| formula | space group | system | expt. | theory | remark | result |
|---|---|---|---|---|---|---|
| Mn<sub>2</sub>Sn | P6<sub>3</sub>/mmc, No. 194 | - | - | r2SCAN meta-GGA | - | theoretical density 7.13 g/cm^3; energy above the lowest-energy combination of other phases 45 meV atom⁻¹; cohesion energy 3.25 eV per atom; D(E<sub>F</sub>) 0.51 per eV per atom |
| ordered Hf<sub>0.75</sub>Zr<sub>0.25</sub>N | P6<sub>3</sub>/mmc, No. 194 | - | - | r2SCAN meta-GGA | - | theoretical density 12.08 g/cm^3; energy above the lowest-energy combination of other phases 30 meV atom⁻¹; cohesion energy 7.41 eV per atom; D(E<sub>F</sub>) 0.21 per eV per atom |
| NaBa4B3N6 | Im-3m | - | - | AFQMC on cohesion (with the RPA's size correction) | - | cohesive energy from auxiliary-field quantum Monte Carlo 5.14 eV per atom; fraction of the cohesive energy due to electron correlation 37 % |
| CuO<sub>6</sub>V<sub>2</sub> | P-1, No. 2 | - | - | r2SCAN+DMFT at 600 K, paramagnetic | - | largest unscreened (instantaneous) local moment along one axis within DMFT 0.92 Bohr magnetons; largest dynamically screened local magnetic moment along a single axis in the paramagnetic phase (DMFT) 0.79 Bohr magnetons |
| CaHfN2 | R-3m | - | - | HSE06 hybrid DFT | - | theoretical minimum direct band gap 2.33 eV; theoretical band gap including spin-orbit coupling 1.40 eV |
| Al<sub>3</sub>Fe<sub>6</sub>Mn | P2<sub>1</sub>/m, No. 11 | - | - | r2SCAN meta-GGA | - | bulk modulus B 131 GPa |
| Cs<sub>2</sub>F<sub>5</sub>V | Pnma, No. 62 | - | - | r2SCAN+U | - | volume per atom 18.7 Å3/atom |
| BaSnF6 | R-3 | (11-20) surface | - | r2SCAN+rVV10 | - | surface energy σ 0.41 J m-2 |
| C<sub>2</sub>HfTa | R-3m, No. 166 | compare: mixture | - | GGA-PBEsol | - | V<sub>PBEsol</sub> 11.52 Å3/atom; energy of formation ΔE<sub>f</sub> (GGA-PBEsol) -0.878 eV per atom |
| PdTi | P4/nmm, No. 129 | no spin | - | r2SCAN meta-GGA | - | theoretical density 8.16 g/cm^3; cohesion energy 4.92 eV per atom; D(E<sub>F</sub>) 0.748 per eV per atom |
| C<sub>2</sub>LiMnO<sub>6</sub> | P-1, No. 2 | - | - | r2SCAN meta-GGA | - | theoretical E<sub>gap</sub> 1.27 eV |
| SrGeSe2 | Pmc21 | - | - | r2SCAN+rVV10 | - | G-modulus 27 GPa; Young's modulus 68 GPa |
| CeO<sub>4</sub>Sr<sub>2</sub> | Pbam, No. 55 | - | - | r2SCAN+U | - | magnetic moment per atom 0.00 μ_B/atom |
| spinel MnFe2O4 | Fd-3m | - | ordered moment 4.6 μB (spinel, powder, for Mn, 4.2 K, mean over tetrahedral A site, about 81% Mn, rest Fe, neutron diffraction), saturation magnetisation 0.515 T (spinel, 290 K) | r2SCAN+U | - | maximum local moment m<sub>max</sub> 3.99 Bohr magnetons; saturation magnetic polarisation J<sub>s</sub> 0.75 T; energy gain of the FM state over the most stable alternative spin configuration -170.2 meV per magnetic atom |
| ClCs<sub>3</sub>O | Pnma, No. 62 | - | - | diffusion Monte Carlo on cohesion (with LDA's fixed nodes) | - | DMC atomization energy per atom 2.90 eV per atom |
| AgMg2AlSe4 | Pmn21 | - | - | r2SCAN meta-GGA | - | formation enthalpy -1.11 eV per atom |
| Cu<sub>2</sub>F<sub>12</sub>Sr<sub>2</sub>V | P-1, No. 2 | - | - | r2SCAN+U | - | G-modulus 18 GPa; Young's modulus 48 GPa |
| Zn4CoO5 | P3m1 | - | - | PBEsol+DMFT at 600 K | - | proportion of states on the magnetic ions at that gap's poorer edge 0.00 % |
| Ni<sub>2</sub>O<sub>9</sub>V<sub>4</sub> | Cc, No. 9 | - | - | r2SCAN+U | - | volume per atom 9.9 Å3/atom |
| CScTa | Pmmn, No. 59 | - | - | the RPA on formation and cohesion (on r2SCAN's orbitals) | - | atomisation energy per atom within the random phase approximation (RPA) 7.00 eV per atom; RPA energy of formation ΔE<sub>f</sub> -0.63 eV per atom |
| (11-23)-oriented AsInO<sub>3</sub> surface | R3m, No. 160 | - | - | r2SCAN meta-GGA | may be polar | surface energy σ 0.80 J m-2 |
| Co<sub>6</sub>Mn<sub>5</sub>Si | Immm, No. 71 | - | - | r2SCAN meta-GGA | - | bulk modulus B 215 GPa |
| K2AgF4 | Cmce | (100) surface | - | r2SCAN meta-GGA | - | surface energy σ 0.23 J m-2 |
| VO2(B) | C2/m | - | VO2 (C2/m): bulk modulus 129.1 GPa (nanostructure, X-ray diffraction in a diamond anvil cell) | r2SCAN+U | - | bulk modulus B 178 GPa |
| (11-20)-oriented C40 Si<sub>2</sub>Ta surface | P6<sub>4</sub>22, No. 181 | - | Si2Ta (P6222): work function 4.71 eV (298 K) | r2SCAN meta-GGA | - | E<sub>vac</sub> − E<sub>F</sub> 4.29 eV |
| (021)-oriented Cu<sub>2</sub>GeS<sub>3</sub>TeZn surface | Cm, No. 8 | - | - | r2SCAN meta-GGA | may be polar | surface energy σ 0.45 J m-2 |
| A15 IrMo<sub>3</sub> | - | - | - | r2SCAN+DMFT at 600 K with a fixed double counting | - | magnetic-ion contribution to the states at the poorer edge of the DMFT gap (0 if there is no gap or a wide band sets it) 0.00 % |
| Li<sub>2</sub>S<sub>3</sub>Si | Cmc2<sub>1</sub>, No. 36 | - | - | r2SCAN meta-GGA | - | theoretical E<sub>gap</sub> 3.48 eV |
| NaSb | P2<sub>1</sub>/c, No. 14 | - | volume 29.80 Å³/atom (diffraction) | r2SCAN meta-GGA | - | volume per atom 29.8 Å3/atom |
| ferroelectric LiO<sub>3</sub>Ta | - | - | band gap 4.7 eV | evGW0 | - | theoretical E<sub>gap</sub> 6.18 eV |
| GaAl3N4 | Pm | - | - | r2SCAN meta-GGA | - | high-frequency dielectric constant ε<sub>∞</sub> (r2SCAN) 4.47 |
| MoN<sub>6</sub>Ti<sub>5</sub> | C2/m, No. 12 | - | - | r2SCAN meta-GGA | - | G-modulus 181 GPa; Young's modulus 454 GPa |